Simulation summary

Q: What does DFT-LDA give for Ni3TeO6 (R3)?
A: The local spin moment on Ni is 1.36 μB.
Experiment gives it an ordered moment of 1.93 μB (for Ni, taken as equal on the three Ni sites, at 1.5 K, by neutron diffraction, on a powder).

Q: What does B3LYP give for rock-salt RbBr (Fm-3m)?
A: The zone-centre transverse optical phonon frequency is 75.3 cm⁻¹.
Experimentally, RbBr (Fm-3m) has a zone-centre TO phonon of 92.5 cm⁻¹ (NaCl type, infrared absorption).

Task: estimate the HSE06 hybrid DFT result for niningerite (MgS).
Answer: second-order elastic constant C33 150 GPa, second-order elastic constant C44 58.2 GPa and second-order elastic constant C66 58.2 GPa

Task: estimate the MS2 result for K3NaSn3Se8 (P4/nbm, No. 125).
Answer: formation energy from the elements -0.83 eV atom⁻¹

Task: estimate the B3LYP result for α-Li3N.
Answer: calculated minimum direct energy gap 2.92 eV

Task: estimate the r2SCAN+D3 result for CsCl-type YRh.
Answer: formation energy from the elements -0.88 eV atom⁻¹
Experimentally, it has a formation enthalpy of -152.2 kJ/mol (powder, direct synthesis calorimetry at 1473 K).

Task: estimate the r2SCAN, at 300 K with vibrations result for WB4 (P63/mmc, No. 194).
Answer: volume per atom 8.3 Å³/atom

Task: estimate the vdW-DF-cx result for rutile IrO2.
Answer: net magnetic moment μ 0.00 Bohr magnetons per atom

Task: estimate the revPBE result for cervantite (SbO2).
Answer: unit cell dimension a 5.616 Å, b lattice parameter 4.951 Å and unit-cell parameter c 12.071 Å
As measured, it has a = 5.434, b = 4.809, c = 11.779 Å (single crystal, single-crystal X-ray diffraction, on the paper's own axes).

Task: estimate the r2SCAN+D3 result for CsCl-type YIr.
Answer: unit cell dimension a 3.400 Å
In experiments on YIr (Pm-3m), a = 3.4 Å.

Task: estimate the PET-OMATPES (a learned potential that was trained on r2SCAN), at its own relaxed structure and not DFT's result for C54-TiSi2.
Answer: volume per atom 14.0 Å³/atom
Experiment gives it a volume of 14.14 Å³/atom (diffraction).

Task: estimate the vdW-DF-cx result for monoclinic CuO (C2/c, No. 15).
Answer: local spin moment on Cu 0.00 μB
Measurements on CuO (C2/c) find an ordered moment of 0.65 μB (for Cu).

Q: What does BLYP give for LaRu4Sb12 (Im-3, No. 204)?
A: The unit cell dimension a is 9.599 Å.
Experimentally, it has a = 9.27 Å (X-ray diffraction).

Q: What does BEEF-vdW, with its ensemble's spread give for hexagonal Laves phase LaOs2?
A: The formation energy from the elements is -0.07 eV atom⁻¹.

Q: What does HSE06 hybrid DFT give for BiTeI (P3m1, No. 156) (remark: of the electrons alone, at long wavelengths)?
A: The refraction index is 2.96 and the refractive index anisotropy (Δn) is 0.985.

Task: estimate the r2SCAN+D4 result for NbPt3 (P21/m, No. 11).
Answer: unit cell dimension a 4.886 Å, b lattice parameter 5.555 Å, unit-cell parameter c 9.321 Å and interaxial angle β 100.69 degrees
When it is measured, b = 5.537 Å (on the paper's own axes).

Task: estimate the SCAN result for SiP2O7 (Pa-3, No. 205).
Answer: unit cell dimension a 7.642 Å
Experimentally, SiP2O7 (Pa-3) has a = 7.48 Å (K6_1 type).

Task: estimate the optB88-vdW result for HfAu2 (I4/mmm, No. 139).
Answer: formation energy from the elements -0.59 eV atom⁻¹

Task: estimate the HSE06 hybrid DFT result for tetragonal V5Si3.
Answer: local spin moment on V 0.00 μB

Task: estimate the BLYP result for chalcopyrite AgGaSe2 (I-42d).
Answer: formation energy from the elements -0.49 eV atom⁻¹
Measurements on AgGaSe2 (I-42d) find a formation enthalpy of -239.4 kJ/mol (298 K, EMF).

Q: What does HSEsol give for MgAl2O4 spinel (Fd-3m)?
A: The unit cell dimension a is 8.034 Å.
In the lab, it shows a = 8.083 Å (face-centred cubic).

Task: estimate the DFT-LDA result for half-Heusler TiNiSb.
Answer: volume per atom 16.4 Å³/atom
As measured, it has a volume of 16.92 Å³/atom (diffraction).

Q: What does revPBE give for YNiGe3 (Cmmm, No. 65)?
A: The P-wave velocity is 5.03 km/s, the speed of sound (shear) is 2.93 km/s and the Debye temperature θD is 363 K.
Experimentally, it has a Debye temperature of 236 K (from the heat capacity, on a single crystal).

Task: estimate the optB86b-vdW result for corundum-type Rh2O3.
Answer: calculated band gap Eg 0.62 eV
Experiment gives it a band gap of 1.4 eV (I).

Task: estimate the RPBE result for O3-LiCoO2 (remark: the highest of several in any direction).
Answer: longitudinal optical phonon frequency at the Γ point 597 cm⁻¹

Task: estimate the rev-vdW-DF2 result for Ce7Ni3 (P63mc, No. 186).
Answer: volume per atom 22.9 Å³/atom

Q: What does r2SCAN meta-GGA give for Ru2VGe (Fm-3m)?
A: The formation energy from the elements is -0.41 eV atom⁻¹.

Q: What does HSEsol give for Ti2InC (P63/mmc)?
A: The volume per atom is 14.5 Å³/atom.

Task: estimate the BEEF-vdW result for RhAs3 (Im-3, No. 204).
Answer: unit cell dimension a 8.623 Å
In experiments on it, a = 8.443 Å.

Q: What does HSEsol give for ReCl3 (R-3m) (remark: it relaxed far from the starting structure)?
A: The calculated minimum direct energy gap is 1.80 eV.

Q: What does PBE+D3 give for Ba3V4O13 (C2/c, No. 15)?
A: The εs is 10.4.
Experimentally, Ba3V4O13 (C2/c) has a static permittivity of 9.6 (polycrystal, microwave dielectric measurement).

Q: What does DFT-LDA give for half-Heusler TiPtSn?
A: The formation energy from the elements is -0.86 eV atom⁻¹.